crystal  symmetry  case  functional  remark  result  experimental value
Br1 Li1 N1 V1  #187  at a pressure of 4 GPa  vdW-DF-cx  -  density of states within about 0.2 eV of the Fermi level 0.489 states/eV per atom; spin polarisation near the Fermi level -11.36 %; largest spin moment on one atom 0.676 μB  -
Hf2 Pt2 S7 Se1  #8  -  PBEsol  -  volume 21 Å³ per atom  -
Ag3Cu3In2  Pmm2  +1% uniaxial strain along [100]  TPSS  -  density of states within about 0.2 eV of the Fermi level 0.283 states/eV per atom  -
Bi2CoAlO6  R3  -  PBEsol  -  volume 11 Å³ per atom  -
Mo1 S1 Se3 Ti1  #156  -3% (0001) biaxial strain  PBE+D3(BJ)  -  strain normal to the (0001) plane 1.612 %  -
S2 Se2 V1 W1  #156  -1.2% (0001) biaxial strain  rev-vdW-DF2  -  volume 19 Å³ per atom  -
Al3Ga5N8  Pmm2  -  rev-vdW-DF2  -  calculated smallest direct gap 1.800 eV  -
B2 P3 Sb1  #63  -  rev-vdW-DF2  -  volume 18 Å³ per atom  -
Hf1 Mo3 N4  #10  [001]–[010] shear strain: +4.5%  MS2  -  density of states within about 0.2 eV of the Fermi level 0.426 states/eV per atom  -
LaYScAlO6  R3  +2.4% biaxial strain in the (10-10) plane  PBE  doubtful  hole mass (harmonic mean over directions) 1.831 m_e  -
As1 Se1 Te1 Y1  #160  -  r2SCAN+rVV10  -  density of states within about 0.2 eV of the Fermi level 0.335 states/eV per atom; mean Fermi velocity 4.161 10⁵ m/s  -
baddeleyite-type TiO2  P21/c  at 6 GPa  PBE  -  volume 10 Å³ per atom  TiO2 (P21/c) at ambient pressure: volume 8.68 Å³/atom (diffraction)
Ge1 O8 Si1 Sn2  #35  -  LDA  doubtful: it includes the strain energy of another functional's geometry  energy of formation -2.2 eV per atom  -
Mg4HfTiS8  P2221  -  MS2  -  energy of formation -1.5 eV per atom  -
AlCl3  -  free-standing 2D crystal, under an in-plane biaxial strain of +3%  HSE06@PBE  -  calculated band gap 6.7 eV  -
Al3 C5 Hf3  #194  -0.5% (0001) biaxial strain  PBEsol  -  strain normal to the (0001) plane 0.256 %  -
rubidium lanthanum tantalate (RbLaTa<sub>2</sub>O<sub>7</sub>)  #123  +3% biaxial (110) strain at constant perpendicular cell length  HSE06@PBE  -  calculated band gap 4.0 eV  RbLaTa2O7 (P4/mmm): optical gap 3.88 eV (roughly, at an unstated temperature, from a Tauc plot, on a powder)
Ba3 O9 Sn1 Ti2  #123  at a pressure of 12 GPa  optB88-vdW  -  calculated smallest direct gap 2.063 eV  -
Li2 S4 Sn1 Sr1  #121  at a pressure of 1 GPa  r2SCAN  -  hole mass (harmonic mean over directions) 0.842 m_e  -
Hf1 O8 Sr1 Ta2  #8  +0.75% (001) biaxial strain  PBEsol  -  mean electron mass 1.09 electron masses  -
C4 Ge3 Si6 Zr1  #160  -  PBE  -  energy of formation 0.1 eV per atom  -
Fe1 Ni6 Pt1  #123  -  PBE  -  density of states within about 0.2 eV of the Fermi level 1.160 states/eV per atom; spin polarisation near the Fermi level -65.57 %; largest spin moment on one atom 3.004 μB  -
N2 Sc1 Y1  #156  -  PET-MAD-S 1.6 (machine-learned potential)  -  bulk modulus 164 GPa  -
BaTiO3  C2221  +1% uniaxial strain along [001]  PBEsol0  -  calculated smallest direct gap 4.401 eV  unstrained BaTiO3 (P4mm): smallest direct gap 3.05 eV (298 K, optical absorption)